Calculated properties

Formula	Space group	System	Functional	Remark	Bulk modulus [GPa]	experiment
orthorhombic Mg1 S4 V2	Imm2	under 4 GPa	r²SCAN	-	108	-
LaTlS2	R-3m	-	optB88-vdW	-	44	-
cubic Cd1 Ga7	Fm3̄m	-	GGA-PBEsol	-	61	-
GdC2	C2/m	-	r²SCAN	-	113	-
AgHg2ScSe2S2	P1	-	PET-OMAD-S (machine-learned potential)	-	45	-
Nb5Fe4Au	P4/mmm	-	MACE-MPA-0 (machine-learned potential)	-	175	-
monoclinic C₄H₄I₂ZnN₂	C2/c	-	r2SCAN+D3(BJ)	-	17	-
tetragonal ordered LaNiSn₀.₅Si₀.₅As	P4mm	-	PET-OMat-S (machine-learned potential)	-	73	-
orthorhombic Sn3 Y1	Cmcm	under 2 GPa	PET-OMat-S (machine-learned potential)	-	65	-
monoclinic Au1 Ga1 Y1	C2/m	-	SevenNet-0 (machine-learned potential)	-	83	-
rhombohedral I6 K2 Te1	R3̄	-	HSE06+D3	-	9	-
tetragonal Au1 F1 Pb1 Te1	P4/nmm	-	GGA-PBEsol	-	66	-
monoclinic ordered Zn₀.₄Cd₀.₆Se₀.₂Te₀.₈	Cm	-	PET-MAD-S 1.6 (machine-learned potential)	-	43	-
rhombohedral C6 Nb3 Ru4	R3̄m	-	PET-OMAD-S (machine-learned potential)	-	269	-
monoclinic I3 Lu1 O9	P2₁/c	same cell size and shape as EuI₃O₉	r²SCAN	-	24	-
La2AlO2	I4/mmm	-	HSE06	-	49	-
Zr2WAu	P4/mmm	-	GGA-PBEsol	-	159	-
tetragonal Au2 In1 Ni1	I4/mmm	-	SevenNet-l3i5 (machine-learned potential)	-	135	-
monoclinic Ba4 Br5 Sb1	C2/m	-	SevenNet-l3i5 (machine-learned potential)	-	15	-
orthorhombic Al5 Co1 Ni1 Ta1	Pmm2	-	EAM (force field)	doubtful: it relaxed to a cell whose proportions differ from the given one's by over 8%	96	-
tetragonal Au2 Ni1 Sn1	P4/mmm	-	HSE06	-	120	-
cubic Ag3 Fe1	Pm3̄m	-	GGA-PBEsol	not the ground state	122	-
In4GeSb2Se	I-42m	-	r²SCAN	-	45	-
orthorhombic In3 Nb2 Sc1	Cmmm	-	PET-MAD-S 1.6 (machine-learned potential)	-	92	-
orthorhombic Cu1 In1 Te2	Pmn2₁	-	GGA-PBEsol	-	49	Cu1 In1 Te2 (I-42d): bulk modulus = 45.4 GPa
rhombohedral Cs1 I5 In4	R3̄m	-	r²SCAN	-	14	-
rhombohedral ordered Cd₀.₆Hg₀.₄Se₀.₈Te₀.₂	R3m	-	PET-OMAD-S+D3(BJ) (machine-learned potential)	-	53	-
tetragonal Al1 Cu5 Mn1	P4/mmm	-	r²SCAN	not the ground state	118	-
monoclinic ordered Ba₀.₅Sr₀.₅PbTe₂	P2/m	-	r²SCAN	-	37	-
trigonal ordered Ba₁.₅Ca₀.₅GeO₄	P3̄m1	-	MACE-MPA-0 (machine-learned potential)	-	71	-
HfZrPd12In2	I4/mmm	-	r²SCAN	-	172	-
tetragonal Re1 Ta8	I4/mmm	-	r²SCAN	-	219	-